DFT results

Mo2SeTe3 in P3m1 by PBE+D3(BJ) => volume 23.0 Å^3/atom
Mg5Zn2S7 in No. 71 by SevenNet-l3i5 (machine-learned potential) => volume 17.6 Å^3/atom
CuAgCl2 in No. 123 by PBE => bulk modulus 47 GPa
vanadyl molybdate in No. 85 by rev-vdW-DF2 => net magnetic moment μ 0.10 μB per atom
CdMgSTe in P3m1 by r²SCAN => calculated minimum direct energy gap 1.142 eV
ZrTiNbN3 in No. 44, -2.4% biaxial strain in the (001) plane by PBEsol => calculated energy band gap 0.00 eV
2H-gallium monophosphide by PBE => lattice constant a 3.880 Å, c lattice constant 6.393 Å, ρ_calc 4.012 g/cm^3, nearest-neighbor distance averaged over all atoms 2.381 Å; vs lab value: GaP (P63mc): a = 3.842, c = 6.335 Å (nanostructure, synchrotron X-ray diffraction); GaP (cubic -43m, F-43m): density = 4130 kg/m³
Cu3Sc2AlO6 in No. 12 by LDA => heat of formation -2.58 eV/atom